DFT results

Calculations on ZrMnFe [Imma] with r2SCAN yield a total magnetic moment per atom of 1.21 μB/atom.
Calculations on YRh3Tl2 [C2/m] with r2SCAN yield a total magnetic moment per atom of 0.00 μB/atom.
With r2SCAN, we obtain for τ-MnAl a volumetric mass density of 4.90 g/cm³, a cohesive energy of 3.73 eV atom⁻¹ and a total density of states (TDOS) at EF of 0.362 per eV per atom. Measurements on MnAl (τ (L1_0), P4/mmm) find a density of 5.2 g/cm³.
Calculations on Cs2O [Pnnm] with r2SCAN+rVV10 yield a total magnetic moment per atom of 0.00 μB/atom.
With r2SCAN, we obtain for NiW2O6 [P42/mnm] a V/N of 10.7 Å3/atom.
Calculations on monoclinic CaC2-III with r2SCAN yield a volumetric mass density of 2.20 g/cm³, an energy relative to competing phases of -28 meV/atom and a cohesive energy of 5.91 eV atom⁻¹. When it is measured, the density is 2.17 g/cm³ (III, X-ray density).
Calculations on ErCl3 [R32] with PBEsol, harmonic yield a lowest non-acoustic phonon frequency at Γ using the PBEsol functional (negative values denote imaginary modes) of 46 cm^-1, a highest Γ-point phonon frequency without LO-TO splitting (PBEsol) of 284 cm^-1, a PBEsol-calculated frequency of the lowest-lying cell-doubling phonon (negative for an unstable mode) of 20 cm^-1, a maximum phonon frequency (PBEsol) of 303 cm^-1, an average phonon frequency (PBEsol) of 145 cm^-1 and an ω_upper/ω_lower for the first phonon band gap (PBEsol, 1 if none) of 1.13.
With r2SCAN+D4, we obtain for N2S3Cl2 [P1] a volumetric mass density of 1.97 g/cm³ and an energy relative to competing phases of 333 meV/atom.
Calculations on EuGa2 [Imma] with r2SCAN yield a bulk elastic modulus of 55 GPa.
Calculations on LiHS [Fdd2] with r2SCAN yield a volumetric mass density of 1.37 g/cm³, an energy relative to competing phases of 42 meV/atom and a cohesive energy of 3.12 eV atom⁻¹. When LiHS (P42/mmc) is measured, the density is 1.38 g/cm³.
With r2SCAN+rVV10, we obtain for NiReCl6 [Fdd2] a volumetric mass density of 4.21 g/cm³ and a cohesive energy of 3.61 eV atom⁻¹.
Calculations on BaGeAs2 [I-42d] (no spin) with PBE yield a V/N of 29.1 Å3/atom.
With LDA, we obtain for MnSb2 [Pnnm] a largest atomic magnetic moment of 1.02 Bohr magnetons, a magnetization of 0.20 T, an absolute spin polarisation at the Fermi level of 85 % and an energy gain of the FM state over the most stable alternative spin configuration of 11 meV per magnetic atom. In experiments on MnSb2 (Pnnm), the ordered moment is 2.7 μB (for Mn, 4 K, powder neutron diffraction).
With r2SCAN+rVV10, we obtain for Au2IBr [Cmme] a V/N of 29.6 Å3/atom.
Calculations on LiReO3 [R3c] with r2SCAN yield a V/N of 10.0 Å3/atom.
Calculations on wurtz-stannite Cu2ZnGeTe4 with HSE06 yield a calculated Eg^dir of 0.65 eV.